| Compound | Space group | Method | Result | experimental value |
|---|---|---|---|---|
| antiperovskite Sc3InN | - | MS2 | atomic volume 17.8 Å^3/atom | volume 17.60 Å³/atom (diffraction) |
| VAs | I4_1md | GAM | B0 146 GPa | - |